Calculated properties

We ran HSE on GeOs2Ti (Fm-3m) and found that its average volume per atom is 13.9 Å³ per atom.

When CeN2Pm (R-3m) is calculated with r²SCAN, the average volume per atom is 16.4 Å³ per atom.

Measurements on CdS (F-43m) find a volume of 24.81 Å³/atom (diffraction). We ran r²SCAN on cubic CdS (F-43m) and found that its average volume per atom is 25.4 Å³ per atom.

When F8TaTl (Fmm2) is calculated with r2SCAN+rVV10, the average volume per atom is 13.0 Å³ per atom.

As measured, InN (P63mc) has a volume of 15.39 Å³/atom (diffraction). We ran r2SCAN+rVV10 on InN and found that its average volume per atom is 15.5 Å³ per atom.

We ran r²SCAN on BO3Rh (R-3c) and found that its average volume per atom is 9.0 Å³ per atom.

When In32S31Sb2Te15 (Pmm2) is calculated with HSEsol, the average volume per atom is 31.5 Å³ per atom.

We ran r²SCAN on ordered Cs0.5K0.5Si (P23) and found that its average volume per atom is 35.5 Å³ per atom.